## ordered PtGe0.5Si0.5 (Pmn21, #31)
PBEsol results
N(E) within ~0.2 eV of EF: 0.228 states/eV per atom

## Sn3CGe2 (11-20) surface (P3m1, #156), t_film = 4.1 Å
PBE+rVV10L results
CBM depth below vacuum: 4.08 eV

## K2NiF4-type potassium tetrafluoromanganate(II), neutral fluorine vacancy (V_F) (6-fold site), 28 atoms per supercell
PBEsol results
total magnetization of the cell: 1 μB
maximum spin magnetic moment on a single atom: 4.084 μB

## ordered Sn0.5Si0.5O2 (Pc, #7), neutral tin vacancy (V_Sn), 24 atoms per supercell
r2SCAN results
mean outward relaxation of the nearest neighbours around the defect: 0.144 angstrom
maximum host-atom displacement: 1.283 angstrom

## Ru7Ir3 (P3m1, #156)
PBE results
remark: doubtful: it includes the strain energy of another functional's geometry
formation energy: -0.01 eV/atom

## PbCaZr2O6 (I-42m)
r2SCAN results
calculated density: 6.397 g/cc
⟨dNN⟩: 2.186 angstrom
lattice constant a: 5.716 angstrom
c lattice constant: 8.352 angstrom
avg. distance from Zr to its 6 NNs: 2.094 angstrom

## InGaSe2 (P3m1), neutral Ga-on-In antisite (site 3 of 3), 36-atom cell
r2SCAN+D3(BJ) results
mean outward relaxation of the nearest neighbours around the defect: -0.152 angstrom
maximum host-atom displacement: 0.168 angstrom

## FeF2 (iron(II) fluoride) (P42/mnm, #136), (001) surface plane, t_film = 4.2 Å
PBEsol results
remark: not the ground state
N(E) within ~0.2 eV of EF: 0.500 states/eV per atom
spin polarization near the Fermi level: -100 %
maximum spin magnetic moment on a single atom: 3.434 μB

## Sc4In3N7 (C2/m, #12), neutral indium vacancy (V_In) (site 2 of 2), relative to the pure elements, supercell of 42 atoms
PBE results
remark: doubtful: it includes the strain energy of another functional's geometry
formation enthalpy: 3.83 eV

## NaYS2 (R-3m)
r2SCAN results
lattice constant a: 3.975 angstrom
c lattice constant: 19.86 angstrom
calculated density: 3.225 g/cc
⟨dNN⟩: 2.790 angstrom
avg. distance from S to its 6 NNs: 2.832 angstrom
expt.: a = 3.968, c = 19.89 Å (α-NaFeO2 type, X-ray diffraction)

## Sc2In2GaN5 (R3m, #160)
PBEsol results
calculated largest gap near EF: 1.700 eV
calculated highest occupied to lowest unoccupied eigenvalue gap: 1.700 eV

## brucite-type H2FeO2
r2SCAN+rVV10 results
lattice constant a: 3.232 angstrom
c lattice constant: 4.437 angstrom
calculated density: 3.719 g/cc
⟨dNN⟩: 1.200 angstrom
mean interlayer distance: 4.437 angstrom
expt.: a = 3.24 Å (brucite type), density 3.4 g/cm³ (C6 type)

## PtPdSi2 (010) surface (Pmc21, #26), t_film = 12.0 Å
r2SCAN results
remark: doubtful: it includes the strain energy of another functional's geometry
γ_surf: 2.09 J/m^2

## Sm (samarium) (R-3m, #166)
WC results
magnetic moment: 6.53 μ_B/atom

## Na2AgAuTeSe (Pmm2, #25)
PBE results
atomic volume: 24.2 Å³ per atom

## MgCdZnO3 (100) surface (Imm2, #44), t_film = 8.3 Å
PBEsol results
⟨dNN⟩: 1.970 angstrom
film thickness t from the outermost nuclear positions: 6.852 angstrom
minimum interatomic distance: 1.874 angstrom

## zinc-blende silicon carbide, neutral hydrogen at an interstitial site (H_i), C-rich limit, 54-atom supercell
r2SCAN results
remark: doubtful: it includes the strain energy of another functional's geometry
formation enthalpy: 2.95 eV

## MgPb (C2/m), (001) surface, 16.1 Å film
EAM (force field) results
γ_surf: 0.54 J/m^2

## CdHgZn2P2BrCl (Cm, #8)
LDA results
remark: doubtful
reciprocal of the direction-averaged inverse hole effective mass: 0.606 m_e

## ScTaFeCo (110) surface (P4mm, #99), t_film = 8.7 Å
PBE results
magnetic moment: 0.04 μ_B/atom

## δ′-niobium nitride (10-10) surface, t_film = 5.1 Å
PBE results
remark: doubtful: it includes the strain energy of another functional's geometry
γ_surf: 2.10 J/m^2

## TiMoS2Se2 (P3m1), neutral S-on-Se antisite (next to 3 Ti), 24-atom cell
LDA results
remark: doubtful
N(E) within ~0.4 eV of EF: 0.265 states/eV per atom

## beta-gallium oxide (100) surface, t_film = 11.8 Å
MACE-MPA-0 (machine-learned potential) results
γ_surf: 0.44 J/m^2

## Cd2SO (P4/mmm, #123)
RPBE results
energy of mixing ΔE_mix (reference states: CdO and CdS, both in space group Fm-3m): 154.4 meV atom⁻¹

## AlCu (R-3m)
EAM (force field) results
atomic volume: 13.0 Å³ per atom
expt.: AlCu (C2/m): volume 14.03 Å³/atom (diffraction)

## CrZrN2 (P4/mmm, #123)
PBEsol results
formation energy: -1.18 eV/atom

## AgCuCl2 (P3m1, #156)
PBE results
remark: without LO-TO splitting
highest optical phonon frequency at Γ: 238 cm-1

## ordered HgS0.5Se0.5 (P3m1, #156)
PET-OMAD-S (machine-learned potential) results
formation energy: -0.19 eV/atom

## Th5Bi3 (P63/mcm, #193)
LDA results
remark: doubtful: it includes the strain energy of another functional's geometry
formation energy: -0.43 eV/atom

## CaPd2As2 (100) surface (I4/mmm, #139), t_film = 6.4 Å
PBEsol results
γ_surf: 0.94 J/m^2

## MoRu (11-20) surface (P-6m2, #187), t_film = 8.3 Å
r2SCAN results
remark: doubtful: it includes the strain energy of another functional's geometry
γ_surf: 2.70 J/m^2

## MnFe2Ni3 (Pmmm), (110) surface, 6.1 Å film
PBEsol results
work function Φ: 4.91 eV